brannerite UTi₂O₆ by r2SCAN => atomic volume 12.5 A^3/atom; vs experiment: volume = 12.45 Å³/atom (diffraction)
Sr4Mg5La in P4/mmm by PBEsol => atomic volume 34.0 A^3/atom
cubic Laves phase ScCo₂ by PBEsol => atomic volume 13.0 A^3/atom; vs experiment: volume = 13.63 Å³/atom (diffraction)
neptunium tetrachloride in #141 by r2SCAN => atomic volume 26.7 A^3/atom; vs experiment: volume = 25.38 Å³/atom (diffraction)
RuAl2 in Fddd, +1% biaxial strain in the (001) plane by HSE06 => atomic volume 13.8 A^3/atom
C₃H₃BrO₂ in #36, at 1 GPa by HSE06+D3 => atomic volume 11.4 A^3/atom; vs experiment: C3H3BrO2 (Cmc21) at ambient pressure: volume = 12.01 Å³/atom (100 K, diffraction)
OsGaO₄ in #14, -0.5% biaxial strain in the (100) plane by PBEsol => atomic volume 10.4 A^3/atom
Pb₂SnS₃ in #59, +0.5% biaxial strain in the (001) plane by r2SCAN => atomic volume 26.8 A^3/atom
Be₃Cd₃SeTe₅ in #156 by MACE-MPA-0 (machine-learned potential) => atomic volume 28.3 A^3/atom
CdTa₂Mo in #123 by LDA => atomic volume 17.0 A^3/atom
pyrite iridium oxide by HSE12+SOC => atomic volume 9.5 A^3/atom; vs experiment: IrO2 (P42/mnm): volume = 10.68 Å³/atom (diffraction)
Ni3Pt4Cu in P4/mmm by r2SCAN+rVV10 => atomic volume 13.1 A^3/atom
TaRh₂ in #65 by PBEsol => atomic volume 14.7 A^3/atom
Rh4AuMg3 in I41/amd, at 7.5 GPa by PBEsol => atomic volume 14.1 A^3/atom
Ir8Ni3 in C2/m, at 7.5 GPa by SOGGA11 => atomic volume 13.3 A^3/atom
ruthenium tetroxide in #15, -1% biaxial strain in the (001) plane by r2SCAN+D3(BJ) => atomic volume 14.3 A^3/atom
C₆H₂Al₂Cl₂O₄ in #2 by HSE06+D3 => atomic volume 12.9 A^3/atom
Si₃Ge₆C in #160, +1% uniaxial strain along [0001] by r2SCAN => atomic volume 19.9 A^3/atom
FeCo₄Pt₆Ni in #25 by EAM (force field) => atomic volume 12.8 A^3/atom
RhNiCu₃Al₅ in #99, +1% biaxial strain in the (100) plane by PBEsol => atomic volume 12.8 A^3/atom
Ca₅MgTe₅S in #8 by HSE06 => atomic volume 30.0 A^3/atom
FeSi-type cobalt monogermanide, -1.2% biaxial strain in the (001) plane by r2SCAN => atomic volume 11.9 A^3/atom
ordered HfSn₀.₅Ge₀.₅O₄ in #44 by r2SCAN => atomic volume 11.6 A^3/atom
Cs3Ag2I in P4/mmm, +3% uniaxial strain along [100] by r2SCAN => atomic volume 46.7 A^3/atom
ordered In₀.₇₅Ga₀.₂₅As₀.₅Sb₀.₅ in #25 by PBEsol => atomic volume 29.9 A^3/atom
Au₃Ag₆Sn₂Bi in #156 by PBEsol => atomic volume 19.1 A^3/atom
ZrInAl2 in P4/mmm by MACE-MPA-0 (machine-learned potential) => atomic volume 18.9 A^3/atom
Ca2PtNi3 in R-3m by r2SCAN+rVV10 => atomic volume 15.7 A^3/atom
Li₂CdSiS₂Te₂ in #5 by HSE06 => atomic volume 25.0 A^3/atom
ZnAl2SnO6 in R3, R3 order with 100% unlike pairs by rigid-ion Morse (force field) => atomic volume 9.7 A^3/atom
TaRhCoPt in Pmmm, -0.5% uniaxial strain along [001] by PBEsol => atomic volume 13.8 A^3/atom
WAlO₄ in #44 by r2SCAN => atomic volume 10.1 A^3/atom; vs experiment: WAlO4 (C2/m): volume = 9.78 Å³/atom (diffraction)